First-principles data

- orthorhombic CoPt2Ni (Cmmm), -1% equibiaxial strain in (010): DFT-LDA density of states within about 0.2 eV of the Fermi level 1.373 states/eV per atom, mean Fermi velocity 2.888 10⁵ m/s, spin polarisation near the Fermi level -49.32 %, largest spin moment on one atom 1.721 μB
- orthorhombic ordered In0.25Ga0.25Al0.5Sb (Pmm2): GGA-PBE (remark: doubtful: it includes the strain energy of another functional's geometry) energy of formation -0.14 eV per atom
- Cs2MnS2 (Ibam): revPBE net moment 1.00 μB per atom
- AgAsNF (R3m): DFT-LDA (remark: doubtful: it includes the strain energy of another functional's geometry) energy of formation -0.29 eV per atom
- CuPtAsI (P3m1): GGA-PBE density 8.607 g/cm³, mean distance to the nearest neighbour 2.572 Å, lattice constant a 3.900 Å, mean distance from the Cu site to its 7 nearest neighbours 2.717 Å
- CoFePdNi5 (P4/mmm): GGA-PBE calculated band gap 0.00 eV
- trigonal ordered In0.5Al0.5P (P3m1): PET-OMAD-S (machine-learned potential) volume 22.8 Å³ per atom
- rocksalt titanium mononitride (Fm-3m), -0.75% equibiaxial strain in (001): r²SCAN volume 9.4 Å³ per atom [measured: unstrained TiN (Fm-3m): volume = 9.51 Å³/atom (diffraction)]
- hexagonal bismuth monoiodide (BiI) (P63/mmc): LDA (VWN) (remark: doubtful) density of states within about 0.2 eV of the Fermi level 1.108 states/eV per atom
- cubic fluorite stannic oxide: r²SCAN volume 10.9 Å³ per atom [measured: SnO2 (P42/mnm): volume = 11.91 Å³/atom (diffraction)]
- orthorhombic ordered Ca3Si0.5Ge0.5O (Imm2), ε_[100] = +1.6%, uniaxial: MACE-MPA-0 (machine-learned potential) energy relative to the unstrained cell 1.696 meV/atom, uniaxial stress, positive in tension 1.563 GPa
- monoclinic thorium titanate (ThTi2O6) (C2/c): GGA-PBEsol mean electronic relative permittivity 5.775, long-wavelength refractive index (mean over directions) 2.403
- 2H-tungsten diselenide, -2% equibiaxial strain in (0001): GFN1-xTB (tight binding) energy relative to the unstrained cell 9.883 meV/atom, mean in-plane stress, positive in tension -4.367 GPa
- orthorhombic ordered AlP0.25As0.75 (Pmm2): revPBE mean electron mass 0.30 electron masses
- trigonal In2B5AlN8 (P3m1), -1% equibiaxial strain in (0001): MACE-MPA-0 (machine-learned potential) energy relative to the unstrained cell 1.760 meV/atom, mean in-plane stress, positive in tension -3.222 GPa
- cubic Ag3Sb (Pm-3m): GGA-PBEsol elastic constant C44 26.61 GPa
- Pt5NiGe2Si2 (Cm), -1% biaxial strain in the (001) plane: SevenNet-l3i5 (machine-learned potential) energy relative to the unstrained cell 1.825 meV/atom, mean in-plane stress, positive in tension -1.938 GPa
- triclinic GeSc2Se2Te2 (P1): GGA-PBE (remark: doubtful: it includes the strain energy of another functional's geometry) energy relative to the Imm2 order 31.90 meV/atom
- trigonal PbGeBr6 (P312): vdW-DF-C09 (remark: without LO-TO splitting) top optical phonon 220 cm⁻¹
- tetragonal TiVO4 (I-4m2), -2.4% equibiaxial strain in (110): PET-OMat-S (machine-learned potential) volume 11.3 Å³ per atom
- MgCdAlGa3Se8 (R3m): GGA-PBEsol density 5.213 g/cm³, mean distance to the nearest neighbour 2.572 Å, lattice constant a 7.683 Å, lattice constant c 18.78 Å, mean distance from the Se site to its 4 nearest neighbours 2.587 Å
- anatase titania, ε_[110] = +1%, uniaxial: GW (G0W0 from PBEsol) calculated smallest direct gap 3.916 eV [measured: unstrained TiO2 (anatase, I41/amd): smallest direct gap = 3.5 eV]
- LaCu (Pm-3m): r2SCAN+rVV10 energy of formation -0.11 eV per atom
- orthorhombic zirconium germanate (ZrGeO4) (Cmmm), at 4.5 gigapascals: GGA-PBEsol volume 10.9 Å³ per atom [measured: ZrGeO4 (I41/a) at ambient pressure: volume = 10.41 Å³/atom (diffraction)]